We ran r²SCAN on AgCuSi2Sr (I-4m2) and found that its a is 4.295 Å, its length of lattice vector c is 10.18 Å, its calculated density is 5.577 g/cm^3 and its average nearest-neighbor distance is 2.620 Å.
We ran r²SCAN+D3(BJ) on Br6F3Lu2Y (C2/m) (+0.5% uniaxial strain along [001]) and found that its a is 5.843 Å, its b-axis length is 12.92 Å, its length of lattice vector c is 9.147 Å, its calculated density is 4.865 g/cm^3, its average nearest-neighbor distance is 2.437 Å and its shortest F nearest-neighbour distance is 2.117 Å.
When SnTi3 (Pm-3n) is calculated with r²SCAN, the a is 5.233 Å, the calculated density is 6.079 g/cm^3 and the average nearest-neighbor distance is 2.694 Å. Measurements on SnTi3 (P63/mmc) find a density of 6 g/cm³.
When La2Pt4ZnAg3 (C222) (-2% biaxial strain in the (100) plane) is calculated with r²SCAN, the a is 5.796 Å, the b-axis length is 12.58 Å, the length of lattice vector c is 5.527 Å, the calculated density is 11.92 g/cm^3, the average nearest-neighbor distance is 2.727 Å and the shortest Zn nearest-neighbour distance is 2.609 Å.
We ran r²SCAN+rVV10 on WSe2 (R-3m) and found that its a is 3.296 Å, its length of lattice vector c is 19.49 Å, its calculated density is 9.287 g/cm^3, its average nearest-neighbor distance is 2.545 Å and its average nearest-neighbor distance around W (CN = 6) is 2.545 Å. Experiment gives WSe2 (P63/mmc) a density of 9.2 g/cm³.
We ran r²SCAN on HfMoN4Zr2 (P3m1) and found that its a is 3.090 Å, its length of lattice vector c is 11.03 Å, its calculated density is 9.342 g/cm^3 and its average nearest-neighbor distance is 2.225 Å.
We ran r²SCAN on Al3GaN4 (R-3m) (-3% biaxial strain in the (0001) plane) and found that its a is 2.800 Å, its length of lattice vector c is 28.49 Å, its calculated density is 5.323 g/cm^3, its average nearest-neighbor distance is 1.996 Å, its shortest N nearest-neighbour distance is 1.984 Å and its maximum distance from N to its first-shell neighbors is 2.051 Å.
When KZrF5 (Immm) (-1% biaxial strain in the (001) plane) is calculated with r²SCAN, the a is 4.146 Å, the b-axis length is 7.343 Å, the length of lattice vector c is 9.124 Å, the calculated density is 2.694 g/cm^3, the average nearest-neighbor distance is 2.081 Å and the shortest Zr nearest-neighbour distance is 1.973 Å.
When At2Zn (P42/nmc) is calculated with HSE06+D3, the a is 4.287 Å, the length of lattice vector c is 13.24 Å, the calculated density is 6.625 g/cm^3 and the average nearest-neighbor distance is 2.726 Å.
We ran r²SCAN+rVV10 on Cd3GeI8 (R-3m) (+1% biaxial strain in the (0001) plane) and found that its a is 8.566 Å, its length of lattice vector c is 20.62 Å, its calculated density is 5.418 g/cm^3, its average nearest-neighbor distance is 3.004 Å, its shortest Cd nearest-neighbour distance is 2.998 Å and its maximum distance from Cd to its first-shell neighbors is 3.007 Å.
When S4Se2Sn2Zr (Cm) (+1.5% biaxial strain in the (010) plane) is calculated with r²SCAN+D3(BJ), the a is 13.86 Å, the b-axis length is 3.701 Å, the length of lattice vector c is 9.091 Å, the calculated density is 4.543 g/cm^3, the average nearest-neighbor distance is 2.585 Å and the shortest Se nearest-neighbour distance is 2.651 Å.
We ran HSE06 on Ag2S2SiTe2Zn (C2) and found that its a is 13.69 Å, its b-axis length is 5.699 Å, its length of lattice vector c is 5.620 Å, its calculated density is 5.179 g/cm^3, its average nearest-neighbor distance is 2.381 Å and its conventional-cell β is 113.2 degrees.
When Ag2S3Si (Imm2) is calculated with r²SCAN, the a is 3.617 Å, the b-axis length is 11.46 Å, the length of lattice vector c is 6.120 Å, the calculated density is 4.452 g/cm^3, the average nearest-neighbor distance is 2.263 Å and the average nearest-neighbor distance around Si (CN = 4) is 2.170 Å. Experiment gives Ag2S3Si (monoclinic, P21/c) a density of 4.3988 g/cm³ (calculated from X-ray cell).
We ran r²SCAN on SrAuZnGa2 (I-4m2) and found that its a is 4.423 Å, its length of lattice vector c is 10.63 Å, its calculated density is 7.818 g/cm^3 and its average nearest-neighbor distance is 2.748 Å.
When MgO6V2 (C2/m) (-1.2% uniaxial strain along [100]) is calculated with PBEsol (remark: doubtful: a label or description may not fit the structure that was computed), the a is 9.774 Å, the b-axis length is 3.476 Å, the length of lattice vector c is 6.989 Å, the calculated density is 3.147 g/cm^3, the average nearest-neighbor distance is 1.734 Å and the shortest Mg nearest-neighbour distance is 2.023 Å. Experimentally, MgO6V2 (monoclinic brannerite-type, C2/m) has a = 9.296, b = 3.5, c = 6.741 Å (powder XRD, on the paper's own axes).
When Lu3O4S3Sc (Amm2) is calculated with r²SCAN, the a is 8.010 Å, the b-axis length is 3.636 Å, the length of lattice vector c is 11.65 Å, the calculated density is 7.142 g/cm^3 and the average nearest-neighbor distance is 2.199 Å.
We ran r²SCAN on Ga2HfN2V3 (P3m1) and found that its a is 2.990 Å, its length of lattice vector c is 12.94 Å, its calculated density is 8.266 g/cm^3 and its average nearest-neighbor distance is 2.204 Å.
When Ge4Sn2S4TeSe (Cm) (-0.5% biaxial strain in the (001) plane) is calculated with PBEsol, the a is 20.98 Å, the b-axis length is 3.924 Å, the length of lattice vector c is 6.830 Å, the calculated density is 5.383 g/cm^3, the average nearest-neighbor distance is 2.664 Å and the shortest Ge nearest-neighbour distance is 2.586 Å.
We ran r²SCAN on FeRh3Al2 (P4/mmm) and found that its a is 2.978 Å, its length of lattice vector c is 8.976 Å, its calculated density is 8.731 g/cm^3, its average nearest-neighbor distance is 2.575 Å and its average nearest-neighbor distance around Al (CN = 8) is 2.577 Å.
When B2Ga3P3Sb2 (R3m) is calculated with r²SCAN, the a is 3.793 Å, the length of lattice vector c is 47.16 Å, the calculated density is 4.810 g/cm^3, the average nearest-neighbor distance is 2.255 Å, the shortest B nearest-neighbour distance is 1.969 Å and the maximum distance from B to its first-shell neighbors is 2.275 Å.
When Al2O7Si2 (C2/m) is calculated with r²SCAN, the a is 6.010 Å, the b-axis length is 7.964 Å, the length of lattice vector c is 4.630 Å, the calculated density is 3.431 g/cm^3, the average nearest-neighbor distance is 1.664 Å and the conventional-cell β is 104.0 degrees. Measurements on Al2O7Si2 (metakaolinite) find a density of 2.6 g/cm³ (298 K).
We ran PBEsol on rock salt CNb (Fm-3m) (+0.75% uniaxial strain along [111]) and found that its a is 4.455 Å, its calculated density is 7.882 g/cm^3, its average nearest-neighbor distance is 2.228 Å, its shortest Nb nearest-neighbour distance is 2.228 Å, its maximum distance from Nb to its first-shell neighbors is 2.228 Å and its mean strain normal to the load axis is -0.204 %. When unstrained CNb (Fm-3m) is measured, the density is 7.8 g/cm³ (298 K). When unstrained CNb (fcc, Fm-3m) is measured, a = 4.47 Å (298 K).
We ran r²SCAN on CGe5Si2 (Cmm2) and found that its a is 7.495 Å, its b-axis length is 7.561 Å, its length of lattice vector c is 5.321 Å, its calculated density is 4.750 g/cm^3, its average nearest-neighbor distance is 2.177 Å and its shortest C nearest-neighbour distance is 2.008 Å.
We ran r²SCAN on RuNi2Cu (P-6m2) and found that its a is 2.575 Å, its length of lattice vector c is 8.109 Å, its calculated density is 10.06 g/cm^3, its average nearest-neighbor distance is 2.510 Å, its shortest Ru nearest-neighbour distance is 2.521 Å and its maximum distance from Ru to its first-shell neighbors is 2.575 Å.
We ran r²SCAN+rVV10 on SnSb2Te4 (R-3m) (-1.2% biaxial strain in the (0001) plane) and found that its a is 4.281 Å, its length of lattice vector c is 42.69 Å, its calculated density is 6.417 g/cm^3, its average nearest-neighbor distance is 3.042 Å, its shortest Sn nearest-neighbour distance is 3.116 Å and its maximum distance from Sn to its first-shell neighbors is 3.116 Å. Experiment gives unstrained SnSb2Te4 (R-3m) a = 4.298, c = 41.57 Å (X-ray diffraction). Experiment gives unstrained SnSb2Te4 (trigonal, R-3m) a density of 6.493 g/cm³ (calculated from lattice parameters).
We ran r²SCAN on Ba2GeSe4 (Ama2) (-2.4% biaxial strain in the (001) plane) and found that its a is 10.46 Å, its b-axis length is 10.80 Å, its length of lattice vector c is 7.915 Å, its calculated density is 4.926 g/cm^3, its average nearest-neighbor distance is 2.590 Å and its shortest Ba nearest-neighbour distance is 3.133 Å.
When P2VW (P-3m1) is calculated with r²SCAN, the a is 3.174 Å, the length of lattice vector c is 6.329 Å, the calculated density is 8.925 g/cm^3 and the average nearest-neighbor distance is 2.402 Å.
When GaGeMg4Pt2 (P-6m2) is calculated with r²SCAN, the a is 4.369 Å, the length of lattice vector c is 8.540 Å, the calculated density is 7.407 g/cm^3 and the average nearest-neighbor distance is 2.666 Å.
When BeCdMg2S4 (R3m) is calculated with PBEsol, the a is 3.869 Å, the length of lattice vector c is 77.33 Å, the calculated density is 2.964 g/cm^3 and the average nearest-neighbor distance is 2.329 Å.
When BaSr3Zn2 (P4mm) is calculated with r²SCAN, the a is 3.997 Å, the length of lattice vector c is 14.60 Å, the calculated density is 3.780 g/cm^3, the average nearest-neighbor distance is 3.385 Å, the shortest Sr nearest-neighbour distance is 3.348 Å and the maximum distance from Sr to its first-shell neighbors is 4.431 Å.
We ran PBEsol on PtSeTe (C2/m) and found that its a is 12.18 Å, its b-axis length is 3.898 Å, its length of lattice vector c is 6.742 Å, its calculated density is 9.859 g/cm^3, its average nearest-neighbor distance is 2.577 Å and its conventional-cell β is 122.3 degrees.
We ran PBEsol on GePdTi (P-62m) and found that its a is 6.553 Å, its length of lattice vector c is 3.687 Å, its calculated density is 8.244 g/cm^3 and its average nearest-neighbor distance is 2.549 Å. Measurements on it find a = 6.603, c = 3.7 Å (X-ray diffraction).